With PBEsol, we obtain for BaZnSi3 (barium zinc silicide) [#107] a N(E) within ~0.2 eV of EF of 0.316 states/eV per atom, an intraband plasma frequency ωp (isotropic average) of 5.877 eV, a ħω_p,ab of 6.988 eV, a ρ0λ averaged over transport directions of 13.99 10⁻¹⁶ Ω m² and a (ρλ)_ab of 10.24 10⁻¹⁶ Ω m².
With PBEsol, we obtain for Sc2RhZn3 intermetallic [#166] a compression modulus of 118 GPa.
With rVV10, we obtain for MoO2I2 [#15] a volume per atom of 25.1 A^3/atom.
Calculations on LuTi2TaO8 (lutetium titanium tantalum oxide) [#119] with PET-OMat-S+D3(BJ) (machine-learned potential) yield a lowest zone-center optical phonon frequency (negative if imaginary) of 103.2 cm^-1, an orientation-averaged phonon thermal conductivity at 300 K of 2.794 W m⁻¹ K⁻¹, a κph(300 K) perpendicular to the c axis of 2.508 W m⁻¹ K⁻¹, a c-axis lattice thermal conductivity at 300 K of 3.368 W m⁻¹ K⁻¹ and an isotropic average of the lattice thermal conductivity tensor at 300 K in the absence of isotopic disorder of 2.796 W m⁻¹ K⁻¹.
Calculations on NbB2 (niobium boride) [#166] with r2SCAN+rVV10 yield a volume per atom of 10.5 A^3/atom.
Calculations on AgSn2 [Fm-3m] with HSE06 yield a volume per atom of 25.6 A^3/atom.
With SCAN+rVV10, we obtain for 1T-TiTe2 a volume per atom of 27.2 A^3/atom. Measurements on it find a volume of 26.76 Å³/atom (diffraction).
Calculations on VPd2Zn intermetallic [#65] with HSEsol yield a volume per atom of 13.5 A^3/atom.